| crystal | symmetry | case | lab value | theory | remark | result |
|---|---|---|---|---|---|---|
| HfSi (hafnium monosilicide) | #194 | (10-10) facet, thickness t = 12.8 Å | - | GGA-PBEsol | doubtful | DOS within ~0.2 eV of EF 0.296 states/eV per atom |
| BiAlS₃ | #156 | - | - | LDA | - | cell volume per atom 23.0 Å³/atom |
| Cd₂AsI | #156 | isolated sheet, number of layers: 3 | - | LDA | - | energy of cleavage 0.20 J m⁻² |
| V₃Ga (vanadium-gallium) | #65 | - | - | MACE-MPA-0 (machine-learned potential) | - | cell volume per atom 13.7 Å³/atom |
| CuAu-ordered Ga2SbAs | P-4m2 | - | - | GGA-PBEsol | - | Hill shear modulus 34.31 GPa; isotropic Young's modulus in the Voigt–Reuss–Hill (VRH) scheme 86.48 GPa; ΔE_mix vs. F-43m GaSb and F-43m GaAs 28.01 meV/atom; Hill-averaged Poisson ratio 0.260; polycrystalline P-wave velocity 4.420 km/s; transverse wave speed cT in a polycrystalline solid 2.516 km/s |
| RuIr | P-6m2 | (11-20) surface, 6.8 Å film | - | GGA-PBEsol | - | E_vac − EF 4.72 eV |
| thiogallate-type cadmium aluminum selenide | - | Au_Cd defect, site fraction 1/5 | undoped CdAl2Se4 (I-4): band gap = 3.08 eV (13 K, optical energy gap) | GGA-PBEsol | doubtful: the moment doesn't fit the electron count, so bands are partly filled on this k-mesh | calculated largest Eg near the Fermi energy 1.375 eV; calculated E_gap (HOMO-LUMO) 0.000 eV |
| Ca₃BN₃(110) surface | #123 | thickness t = 12.5 Å | - | HSE06@PBE | - | EA 1.73 eV |
| hcp Ni | P63/mmc | Pt substituting for Ni, 4.17% Pt | - | GGA-PBEsol | - | DOS within ~0.4 eV of EF 1.658 states/eV per atom; spin polarisation in the vicinity of the Fermi level -66.44 %; total spin moment ms of the cell 14.74 μB; maximum spin magnetic moment on a single atom 0.657 μB |
| TaW₂ | #69 | Nb_W defect, biaxially strained by -1.2% in the (001) plane ({110} in cubic notation), 6.25% replaced by niobium | - | GGA-PBE | - | DOS within ~0.4 eV of EF 0.537 states/eV per atom |
| GaVC₂ | #160 | v_C (q = 0) defect (next to 3 Ga and 1 V), 28-atom supercell, referenced to the pure elements | - | SevenNet-0 (machine-learned potential) | - | E_f -1.27 eV |
| PtPdSi₂(100) surface | #31 | thickness t = 7.1 Å | - | r²SCAN | - | DOS within ~0.4 eV of EF 0.388 states/eV per atom |